Calculated properties

| Formula | Symmetry | Method | Remark | Result | expt. |
|---|---|---|---|---|---|
| trigonal cesium hexafluorohafnate (Cs$_2$HfF$_6$) | P$\bar{3}$m1 | B3LYP | without LO-TO splitting | highest-frequency Γ mode without LO–TO splitting 570 cm^-1 | - |
| marcasite-type ruthenium diantimonide | - | DFT (PBE) | - | ΔH$_f$ -0.22 eV/atom | formation enthalpy = -50.39 kJ/mol (powder, high-temperature direct synthesis calorimetry) |
| cubic barium fluoride | - | DFT (PBEsol) | - | optical permittivity ε$_{opt}$ 2.42 | electronic permittivity = 2.16 |
| L12 scandium trialuminide | - | revPBE | - | cell parameter a 4.130 Å | a = 4.1 Å (Cu3Au type) |
| perovskite neodymium scandate | - | HSE06 hybrid DFT | - | ΔH$_f$ -3.63 eV/atom | - |
| orthorhombic cesium lead bromide | - | r2SCAN+rVV10 | - | C$_{33}$ 18.6 GPa; C$_{44}$ 6.4 GPa; C$_{66}$ 7.6 GPa | - |
| hexagonal V$_2$CAs | P6$_3$/mmc | optB88-vdW | - | spin magnetic moment μ$_S$ on the vanadium atom 0.00 Bohr magnetons | - |
| rock-salt rubidium fluoride | - | optB88-vdW | - | C$_{33}$ 67.9 GPa; C$_{44}$ 9.7 GPa; C$_{66}$ 9.7 GPa | C44 = 9.25 GPa (300 K) |